Calculated properties

Formula & Symmetry & Case & Method & Remark & Volume [Å³ per atom] & observed \\
\hline
Cd$_{2}$SeTe & P-4m2 & +1% biaxial strain in the (001) plane & optB88-vdW & - & 33.3 & - \\
Mo$_{2}$NbCN$_{2}$ & Pm & - & PBEsol & - & 10.9 & - \\
YGa$_{2}$AlN$_{4}$ & Pm & +0.8% uniaxial strain along [100] & PET-OMat-S (machine-learned potential) & - & 13.0 & - \\
Cu$_{2}$TeSe & P-6m2 & - & AM05 & - & 18.6 & - \\
Li4ZrTiSi2O10 & P4mm & -1.2% biaxial strain in the (001) plane & rigid-ion Morse (force field) & doubtful: it relaxed to a cell whose proportions differ from the given one's by over 8% & 10.2 & - \\
delta-GaSe & P6$_{3}$mc & - & r2SCAN+rVV10 & - & 24.6 & volume = 24.41 Å³/atom (diffraction) \\
GaP & R-3m & - & LAK & - & 21.2 & GaP (F-43m): volume = 20.24 Å³/atom (diffraction) \\
Tl3Mg & P63/mmc & -3% uniaxial strain along [11-20] & LDA & - & 25.1 & - \\
SnSi$_{3}$ & R3m & - & PET-OMAD-S (machine-learned potential) & - & 23.3 & - \\
SnHfSi$_{2}$S$_{8}$ & Pmmm & - & PBE & - & 20.9 & - \\
ZnO & F-43m & - & LDA & - & 11.3 & ZnO (P63mc): volume = 11.80 Å³/atom (diffraction) \\
PtPdSi2 & Pmc21 & +3% biaxial strain in the (001) plane & PBEsol & - & 15.3 & - \\
FePt2Mn & Pmmm & - & PBEsol & - & 13.6 & - \\
CdSnPAs & R3m & -0.8% uniaxial strain along [0001] & PBE+D3 & - & 27.6 & - \\
LaAlSi & I41md & -1.2% biaxial strain in the (001) plane & LDA & - & 21.5 & - \\
RuMoN2 & R-3m & - & PBE & - & 10.0 & - \\
AlGaP$_{2}$ & P3m1 & - & PBE & - & 21.1 & - \\
YAl$_{2}$InN$_{4}$ & I-4m2 & - & PBEsol & - & 11.1 & - \\
PbMgSe2 & R-3m & at 1 GPa & PBEsol & - & 23.9 & - \\
Al$_{4}$PSb$_{2}$As & Pmm2 & at 8 GPa & r2SCAN & - & 23.0 & - \\
MoSSe & P3m1 & - & PET-OMAD-S+D3(BJ) (machine-learned potential) & - & 17.4 & - \\
TaVCrC & P-3m1 & - & PET-OMat-S (machine-learned potential) & - & 12.7 & - \\
Cu$_{2}$NiSe$_{3}$ & P-6m2 & at 6 GPa & PBE & - & 18.6 & - \\
LaIr5 & P6/mmm & - & SevenNet-0 (machine-learned potential) & - & 18.2 & volume = 17.63 Å³/atom (diffraction) \\
CoAu$_{2}$Cu & C2/m & - & CHGNet 0.3.0 (machine-learned potential) & - & 15.1 & - \\
Mo$_{3}$WSi$_{8}$ & Immm & - & CHGNet 0.3.0 (machine-learned potential) & - & 13.6 & - \\
CsRbGe$_{2}$Cl$_{6}$ & Pm & - & LDA & - & 28.2 & - \\
Li$_{3}$LaBi$_{2}$ & P-3m1 & +1% biaxial strain in the (0001) plane & PBE+D3(BJ) & - & 23.7 & unstrained Li3LaBi2 (P-3m1): volume = 24.06 Å³/atom (200 K, diffraction) \\
CdZnO$_{2}$ & P3m1 & -0.75% biaxial strain in the (10-10) plane & SevenNet-l3i5 (machine-learned potential) & - & 14.6 & - \\
SiSn & Cm & - & GFN1-xTB (tight binding) & - & 26.8 & - \\
CdZnSn2O6 & R3 & R3 order with 100% unlike pairs & r2SCAN+rVV10 & - & 11.8 & - \\
NbFe$_{6}$Ge$_{6}$ & P6/mmm & - & PBE & - & 13.6 & volume = 13.40 Å³/atom (diffraction) \\